DFT results

Compound, Symmetry, Case, Theory, Remark, Result, experiment
D019 MoCo3, P63/mmc, "(10-10) surface, 8.8 Å film", DFT (PBE), -, average nearest-neighbor distance ⟨dNN⟩ 2.456 Å; slab thickness between the outermost nuclei 7.144 Å; minimum distance between any two atoms 2.434 Å, -
SbSeI, "Pnma, no. 62", "S_I center, 1 in 8", PBE+D3(BJ), -, lattice constant a 8.623 Å; unit cell dimension b 4.067 Å; cell length c 10.38 Å; mean dopant–neighbour distance over the 2 closest atoms 2.572 Å; change in average atomic volume -1.400 %, -
GaAl3B2N6, Cm, -, DFT (PBE), -, lattice constant a 10.95 Å; unit cell dimension b 2.953 Å; cell length c 6.996 Å; density ρ 3.879 g cm⁻³; average nearest-neighbor distance ⟨dNN⟩ 1.719 Å; conventional-cell β 104.2 °, -
ordered Cd0.75Zn0.25Te, "P-43m, no. 215", -, DFT (LDA), -, volume per atom 31.1 Å^3/atom, -
AgAlSe2, I212121, "Cd substituting for Ag, under -1.5% of biaxial strain in the (100) plane, 1 in 8", PBE+D3(BJ), doubtful: it includes the strain energy of another functional's geometry, ΔE_sub 0.65 eV, -
Cs4Bi3Cl3, "Cm, no. 8", -, DFT (PBEsol), -, volume per atom 46.4 Å^3/atom, -
nisbite (NiSb2), -, "(010) surface plane, 15.7 Å film", DFT (PBEsol), -, work function 4.51 eV, -
fcc Pd, -, "Cu_Pd center, 1 in 27", LDA (VWN), doubtful, DOS near EF (about ±0.4 eV) 1.487 states/eV per atom, -
Ti2PtZn, P4mm, -, DFT (PBE), -, calculated band gap 0.00 eV, -
ZrGa3(100), "I4/mmm, no. 139", 3.9 Å film, DFT (PBE), -, surface energy γ 1.39 J/m2, -
GaBP2, "R3m, no. 160", "Cu_i× center, under +1% of biaxial strain in the (0001) plane ({111} on the underlying cubic axes), 28-atom cell, from the pure elements", DFT (PBE), -, ΔEf 2.08 eV, -
TlInP2S7, "C2, no. 5", "Ge_P center, 25% Ge", DFT (PBE), -, lattice constant a 9.157 Å; unit cell dimension b 10.14 Å; cell length c 6.984 Å; mean dopant–neighbour distance over the 4 closest atoms 2.249 Å; change in average atomic volume 3.821 %, -
Cr2GaC MAX phase(10-10), -, 9.8 Å film, DFT (PBEsol), -, net spin moment 0.36 Bohr magnetons per atom, -
Ta2O5(010), "Pmmn, no. 59", 13.1 Å film, DFT (PBE), -, VBM depth below vacuum 5.60 eV, -
ordered Sn0.25Si0.75O2, "P2, no. 3", -, DFT (PBEsol), -, mean clamped-ion dielectric constant 3.832; long-wavelength index of refraction (isotropic average) 1.957, -
Ti2CN, "Pmmn, no. 59", "C_N× center, 32-atom cell, from the pure elements", DFT (PBEsol), -, ΔEf 2.09 eV, -
Ta6C2N, "P312, no. 149", -, MACE-MPA-0 (machine-learned potential), -, formation energy from the elements -0.68 eV/atom, -
Cs2LiGaH5F, "Cm, no. 8", -, PET-MAD-S 1.6 (machine-learned potential), -, volume per atom 17.5 Å^3/atom, -
ordered Hf0.5Ti0.5Ge0.5Si1.5(100), "C2, no. 5", 8.7 Å film, DFT (LDA), doubtful, DOS near EF (about ±0.2 eV) 0.494 states/eV per atom, -
MgCdS2, P3m1, -, PBE+D3, -, calculated direct band gap 1.986 eV, -
Ga3Al2P5, Cm, "neutral Ga vacancy (site 1 of 3), 30-atom cell, from the pure elements", PBEsol+D3(BJ), doubtful: it includes the strain energy of another functional's geometry, ΔEf 4.67 eV, -
Si3H, P-3m1, "sheet, 2 layers", DFT (LDA), -, VBM depth below vacuum 4.71 eV, -
ordered Sn0.25Si0.25Ge0.5, "I-42d, no. 122", -, DFT (PBEsol), -, calculated band gap 0.35 eV, -
demicheleite-(Br) (BiSBr), "Pnma, no. 62", -, LAK, doubtful: it includes the strain energy of another functional's geometry, formation energy from the elements -0.70 eV/atom, "formation enthalpy = -168 kJ/mol (give or take 0.02, at 298 K, from decomposition pressures)"
PtCdPb, "P4/nmm, no. 129", -, DFT (PBE), -, c44 11.64 GPa, -
Si2CGe(11-20), "P3m1, no. 156", 3.4 Å film, DFT (PBEsol), -, DOS near EF (about ±0.2 eV) 0.103 states/eV per atom, -
Hf2Au(110), "I4/mmm, no. 139", 6.8 Å film, PET-MAD-S 1.6 (machine-learned potential), -, surface energy γ 2.11 J/m2, -
SnSSe, P2/m, "sheet, 3 layers", PBE0, -, electron affinity 4.83 eV, -
GaAl2P3, "C222, no. 21", "Sn_Al center (site 1 of 3), 1 in 8", revPBE+D3(BJ), doubtful: it includes the strain energy of another functional's geometry, ΔE_sub 2.09 eV, -
ordered NbAs0.75P0.25, "Cm, no. 8", "Se_P center, 1 in 6", r²SCAN+D3(BJ)-ATM, -, DOS near EF (about ±0.4 eV) 0.267 states/eV per atom, -
PtNi2(010), "P21/m, no. 11", 4.0 Å film, DFT (PBE), -, surface energy γ 2.07 J/m2, -
Hg3SSeTe(11-20), "P3m1, no. 156", 8.9 Å film, hybrid DFT (HSE06), -, electron affinity 4.44 eV, -